CrB-type SrSi: theory against experiment

Density: calculated: r2SCAN+rVV10 3.51 g/cm³; rev-vdW-DF2 3.54 g/cm³; PBE 3.46 g/cm³; derived from the RPA on the volume (on r2SCAN's orbitals) 3.53 g/cm³; r2SCAN 3.47 g/cm³; optB86b-vdW 3.54 g/cm³ | lab: 3.47 g/cm³ (CrB type (CaSi isotype), single crystal, X-ray density); 3.39 g/cm³ (CrB type (CaSi isotype), single crystal); 3.49 g/cm³ (X-ray)
Formation energy: calculated: rev-vdW-DF2 -0.522 eV/atom; r2SCAN -0.547 eV/atom; r2SCAN+rVV10 -0.568 eV/atom; PBEsol -0.518 eV/atom; HSE06 -0.484 eV/atom; PET-OMAD-S (machine-learned potential) -0.518 eV/atom; SevenNet-l3i5 (machine-learned potential) -0.468 eV/atom; MACE-MPA-0 (machine-learned potential) -0.477 eV/atom; PBE -0.469 eV/atom; PET-MAD-S 1.6 (machine-learned potential) -0.561 eV/atom; the RPA on formation and cohesion (on PBEsol's orbitals) -0.5 eV/atom; RPA@r2SCAN -0.501 eV/atom; SevenNet-0 (machine-learned potential) -0.472 eV/atom; MS-B86bl -0.432 eV/atom | lab: -103.4 kJ/mol, or -0.5358 eV/atom (formation enthalpy, powder, 298 K, Knudsen effusion mass spectrometry and weight loss)
Volume: calculated: PBEsol 26.79 Å³/atom; PBE+D3(BJ) 26.58 Å³/atom; HISS 27.42 Å³/atom; MS-B86bl 28.29 Å³/atom; PW91 27.68 Å³/atom; r2SCAN 27.68 Å³/atom; rev-vdW-DF2 27.17 Å³/atom; LDA 26.04 Å³/atom; HSE06 27.56 Å³/atom; optB86b-vdW 27.12 Å³/atom; the RPA on the volume (on r2SCAN's orbitals) 27.2 Å³/atom; PET-OMat-S (machine-learned potential) 27.85 Å³/atom; BEEF-vdW 27.71 Å³/atom; PBE 27.77 Å³/atom | lab: 27.64 Å³/atom (diffraction)